[HSE06] MgCd2Se2Te in Imm2, cell parameters taken from MgZn2Se2Te: calculated lowest direct bandgap = 2.364 eV
[GW (G₀W₀@r2SCAN)] InAl4P5 in I-4: calculated lowest direct bandgap = 2.922 eV
[GLLB-SC] MgIn2GeN4 in I-42m, under biaxial strain of -1.5% in the (100) plane, other dimensions fixed: calculated lowest direct bandgap = 2.110 eV
[HSE06] CsRbSe in F-43m: calculated lowest direct bandgap = 3.068 eV, G_H = 5.68 GPa, Hill Young's modulus E_H = 15.00 GPa, C11 = 24.30 GPa, C12 = 8.86 GPa, C44 = 4.61 GPa
[r2SCAN] PbHg2ZnSe4 in Pm: calculated lowest direct bandgap = 1.044 eV
[HSE06] In3AlP3As in R3m: calculated lowest direct bandgap = 1.332 eV
[PBEsol] CaV2PdO8 in P-3: calculated lowest direct bandgap = 1.874 eV
[HISS] 1T-platinum(IV) sulfide, biaxially strained by -1.5% in the (10-10) plane: calculated lowest direct bandgap = 2.080 eV
[RS-DDH] TlSrSCl in R3m: calculated lowest direct bandgap = 3.998 eV
[TASK] GaAl4N2As3 in I-4m2 (remark: doubtful: the gap is so narrow that the bands may be crossed or inverted): calculated lowest direct bandgap = 0.024 eV
[HSE06] Mg2PbSnS4 in P2/m: calculated lowest direct bandgap = 1.539 eV, directional harmonic mean hole mass ⟨1/m_h*⟩⁻¹ = 0.328 m₀
[HSE06+D3(BJ)] SiSeS in P2/m: calculated lowest direct bandgap = 1.559 eV
[DD-RSH-CAM] BaZnAsF in P4/nmm, cell parameters taken from SrZnAsF: calculated lowest direct bandgap = 1.423 eV
[DD-r2SCANH] Ga3AlN4 in P3m1, -2.4% biaxial strain in the (0001) plane: calculated lowest direct bandgap = 4.256 eV; vs measured: Ga3AlN4 (alloy, P63mc): band gap = 3.95 eV (film, 106 nm, 300 K, spectroscopic ellipsometry)
[mBJ] B4 zinc(II) oxide, biaxially strained by -3% in the (10-10) plane: calculated lowest direct bandgap = 2.626 eV; vs measured: unstrained ZnO (P63mc): band gap = 3.44 eV
[DD-PBE0] Mg2Zn2S3Se in P3m1: calculated lowest direct bandgap = 3.356 eV
[DD-RSH-CAM+SOC] Ba2LaNbO6 in C2/m, +2% uniaxial strain parallel to [010]: calculated lowest direct bandgap = 5.818 eV
[HSE06] Pb2HfOS3 in Immm, cell parameters taken from Ba2HfOS3: calculated lowest direct bandgap = 2.019 eV
[r2SCAN50] InGa5As3Sb3 in P3m1, +2.4% biaxial strain in the (0001) plane, other dimensions held: calculated lowest direct bandgap = 2.163 eV, energy relative to the unstrained structure = 16.20 meV atom⁻¹, average in-plane stress (σ_xx + σ_yy)/2 (tensile > 0) = 3.942 GPa
[B1WC] In3Ga5Se5S3 in P3m1: calculated lowest direct bandgap = 1.596 eV
[RS-DDH] Zn4InGaO7 in P63/mmc, +1% uniaxial strain parallel to [1-100]: calculated lowest direct bandgap = 3.389 eV
[WC] BaLa2TiO6 in C2/m: calculated lowest direct bandgap = 3.055 eV
[DSH] Bi2STeCl2 in P3m1: calculated lowest direct bandgap = 1.939 eV
[evGW0@r2SCAN] tetradymite (Bi2Te2S) in R-3m, +2.25% shear strain between [1-100] and [0001]: calculated lowest direct bandgap = 0.737 eV; vs measured: unstrained Bi2Te2S (R-3m): band gap = 0.22 eV (polycrystal, from the Seebeck coefficient against temperature)